Simulation summary

* Rh₅Co (No. 123): PBEsol net magnetization 0.0 μ_B/atom
* Hf₂VS₂Se₄ (No. 164), uniaxial strain ε = -1.6% along [0001]: PBEsol net magnetization 0.1 μ_B/atom
* W₂RuCo₃ (No. 166), in the Nb₂RuCo₃ lattice: WC net magnetization 0.4 μ_B/atom
* Fe5Sn (P-3m1), -1.5% biaxial strain in the (0001) plane: r²SCAN net magnetization 2.2 μ_B/atom
* La₆GdSe₈ (No. 225), ε_biax = -1.2% in the (001) plane: r²SCAN net magnetization 0.5 μ_B/atom
* Gd₂AgZn (No. 123), ε_biax = -1% in the (001) plane: optB88-vdW+U+SOC net magnetization 3.7 μ_B/atom
* Ti₂MoCo₆Al₃ (No. 123): LDA (remark: doubtful) net magnetization 0.0 μ_B/atom
* Mo₆MnFeAl₄C₄ (No. 8), uniaxial strain ε = +2.4% along [010]: r²SCAN net magnetization 0.2 μ_B/atom
* MnB2GeO6 (R-3), spins alternating (10-10) planes: HSE06 net magnetization 0.0 μ_B/atom
* Mg2CoCuO6 (R3): r²SCAN net magnetization 0.4 μ_B/atom
* Na₂FeRuSe₆ (No. 148): LDA net magnetization 0.2 μ_B/atom
* GdCuOSe (P4/nmm): PBEsol+U net magnetization 1.8 μ_B/atom
* Co9Cu5 (Amm2), +3.6% biaxial strain in the (001) plane: PBEsol net magnetization 1.0 μ_B/atom
* Co₄NiPt₄Cu (No. 8), under an applied pressure of 3 GPa: HSE06 net magnetization 1.0 μ_B/atom
* NiO (No. 166): PBEsol+U net magnetization 0.0 μ_B/atom
* TiCoCuIr (No. 216): r²SCAN (remark: doubtful) net magnetization 0.3 μ_B/atom
* ThCr2Si2-type NpFe₂Ge₂: PBEsol+SOC (remark: doubtful) net magnetization 0.0 μ_B/atom
* Nb₃CrC₂N₂ (No. 156), ferromagnetic order: HSE06 net magnetization 0.3 μ_B/atom
* Cu₇Fe (No. 225): WC (remark: not the ground state) net magnetization 0.3 μ_B/atom
* CuMn2Se4 (C2/m): r²SCAN+rVV10 net magnetization 1.0 μ_B/atom
* B20 MnSi, (110) plane strained biaxially by +1%, remaining dimensions unchanged: PBEsol net magnetization 0.5 μ_B/atom; vs measured: unstrained MnSi (cubic B20, P213): saturation moment per atom 0.2 μB (single crystal, SQUID magnetometry)
* CoPt₂Cu₃ (No. 47): OFR2 net magnetization 0.4 μ_B/atom
* GdZnGa (No. 194): r²SCAN net magnetization 2.5 μ_B/atom
* MnWN₂ (No. 194): HSE03 net magnetization 1.2 μ_B/atom
* Pd₆CoAl₂ (No. 69), ε_biax = -2% in the (001) plane: r²SCAN (remark: doubtful: the cells may be in different spin or electronic states, so their differences needn't come from the stated change) net magnetization 0.3 μ_B/atom
* UNCl (No. 129), uniaxial strain ε = +2% along [001]: HSE06 net magnetization 0.7 μ_B/atom
* B2 RhFe (No. 221): LDA net magnetization 2.0 μ_B/atom; vs measured: saturation moment per atom 1.85 μB (CsCl-type, polycrystal, 52.0 at.% Rh; high-temperature ferromagnetic phase, extrapolated to 0 K, magnetization)
* HgVS₂ (No. 26), (100)-layered antiferromagnetic order: HSE06+D3(BJ) net magnetization 0.0 μ_B/atom
* CrCo₈ (No. 139), uniaxial strain ε = +2.4% along [100]: PBEsol (remark: doubtful) net magnetization 1.0 μ_B/atom
* VMo₂TaO₈ (No. 156): r²SCAN+rVV10 net magnetization 0.1 μ_B/atom
* MnPtNiGa (No. 216), under an applied pressure of 4 GPa: PBEsol net magnetization 1.0 μ_B/atom
* HfTiZr4In4 (P4/m): HSE06 net magnetization 0.4 μ_B/atom